Formula; Symmetry; System; Theory; Remark; Result; expt.
WMoIr2Co4; Amm2; -; r2SCAN; -; magnetic moment per atom 0.5 μ_B/atom; -
GaCoF6; R-3; +1.5% uniaxial strain along [0001]; PBEsol; -; "density of states within about 0.2 eV of the Fermi energy 0.766 states/eV per atom; spin polarization around the Fermi energy -100 %; maximum local spin moment 3.111 Bohr magnetons; strain energy 0.761 meV/atom; uniaxial stress (+ tensile, − compressive) 1.349 GPa"; -
intermetallic AuCu₂Sn₄; C2/m; -; HISS; -; calculated E_gap 0.0 eV; -
ordered MgS₀.₂₅Se₀.₅Te₀.₂₅; C222; -; r2SCAN; -; mean atomic volume 27 Å³ per atom; -
hafnium zirconium vanadium sulfide (HfZrVS₆); R3; -; vdW-DF; doubtful: it includes the strain energy of another functional's geometry; formation energy -1.5 eV per atom; -
NiRh3Co4; P4mm; -0.75% uniaxial strain along [110]; r2SCAN; -; magnetic moment per atom 1.3 μ_B/atom; -
BaCaPH; P6₃mc; -; optB88-vdW; -; mean atomic volume 27 Å³ per atom; -
C40 TiSi₂; -; -; v2-sregTM; -; density of states within about 0.2 eV of the Fermi energy 0.389 states/eV per atom; -
BePb₃S₂Se₂; R3m; -; PET-OMAD-S (machine-learned potential); without LO-TO splitting; highest Γ-point phonon frequency 402 cm⁻¹; -
Ni5CuP; P4/mmm; on the lattice of Pt5CuP; optPBE-vdW; -; "density of states within about 0.2 eV of the Fermi energy 1.634 states/eV per atom; spin polarization around the Fermi energy -28.61 %; maximum local spin moment 0.248 Bohr magnetons"; -
FeN; I4/mmm; -; r2SCAN+SOC; -; magnetic moment per atom 0.0 μ_B/atom; -
BaV3O8; C2/m; -; MS0; -; magnetic moment per atom 0.1 μ_B/atom; -
Cd4SnO5; I4; -; PBEsol; -; mean atomic volume 14 Å³ per atom; -
PtMn; P4/mmm; -; LAK; doubtful: it relaxed to a cell whose proportions differ from the given one's by over 8%; magnetic moment per atom 0.0 μ_B/atom; -
potassium gold chloride (KAuCl₄); C2/c; -; LDA; doubtful: it includes the strain energy of another functional's geometry; formation energy -1.1 eV per atom; KAuCl4 (P21/c): formation enthalpy -609 kJ/mol (isoperibol solution calorimetry)
hafnium molybdenum sulfide (Hf₂MoS₆); R3̄; under 2 GPa; r2SCAN+D3(BJ); -; magnetic moment per atom 0.2 μ_B/atom; -
intermetallic TiNiAgAl; F4̄3m; -; PBEsol; -; mean atomic volume 14 Å³ per atom; -
intermetallic RuNi₂Cu₂Al₅; P4mm; -; PET-OMat-S (machine-learned potential); -; mean atomic volume 13 Å³ per atom; -
intermetallic Ta₅Ti₃; Im3̄m; at the lattice parameters of Ta₅W₃; PET-OMat-S (machine-learned potential); -; minimum optical phonon frequency ω_min at the Γ point (imaginary modes negative) -46.58 cm⁻¹; -
strontium palladium iron arsenide (SrPdFeAs₂); F222; -; PBEsol; -; magnetic moment per atom 0.0 μ_B/atom; -
C2H2N2Se; Pnma; -; rVV10; -; hole effective mass (harmonic mean over directions) 2.377 m0; -
intermetallic Co₅Al; P6̄2m; (0001) in-plane biaxial strain of -2%; PET-OMat-S (machine-learned potential); -; "strain energy 11.09 meV/atom; avg. in-plane stress (+ = tension) -8.152 GPa"; -
Y3NiCd2; P-3m1; -; r2SCAN; -; mean atomic volume 24 Å³ per atom; -
L12 Fe₃Ge; -; (001) in-plane biaxial strain of +1%; r2SCAN; -; magnetic moment per atom 2.0 μ_B/atom; unstrained Fe3Ge (cubic L1_2 (ε1), Pm-3m): saturation moment per atom 1.65 μB (0 K)
CSi4; Imm2; +3% biaxial strain in the (001) plane; PET-MAD-S 1.6 (machine-learned potential); -; mean atomic volume 16 Å³ per atom; -
intermetallic NbW₂Mo₈; C2/m; -; r2SCAN; -; density of states within about 0.4 eV of the Fermi energy 0.508 states/eV per atom; -
ordered Ba₀.₂₅Sr₀.₇₅Se₀.₂₅Te₀.₇₅; Amm2; (010) in-plane biaxial strain of -1%; PBEsol; doubtful; effective mass of electrons 0.35 m0; -
FePSe; P2₁/c; under uniaxial strain of +1.5% in the [001] direction, other dimensions fixed; GAM; doubtful: the gap is so narrow that the bands may be inverted; hole effective mass (harmonic mean over directions) 0.924 m0; -
intermetallic Ta₂TiMo₅; I4/mmm; -; MS-PBEl; -; density of states within about 0.2 eV of the Fermi energy 0.676 states/eV per atom; -
C₂₇H₂₂N₂O; P1̄; -; TASK; -; hole effective mass (harmonic mean over directions) 2.775 m0; -
intermetallic FeSn₂; Fddd; -; r2SCAN+rVV10; doubtful: the average over energy may be far from the value at the Fermi level itself, and can even change the other way; density of states within about 0.4 eV of the Fermi energy 0.472 states/eV per atom; -
Zr2RhCu3Al2; P3m1; -; PET-OMat-S (machine-learned potential); -; minimum optical phonon frequency ω_min at the Γ point (imaginary modes negative) 103.5 cm⁻¹; -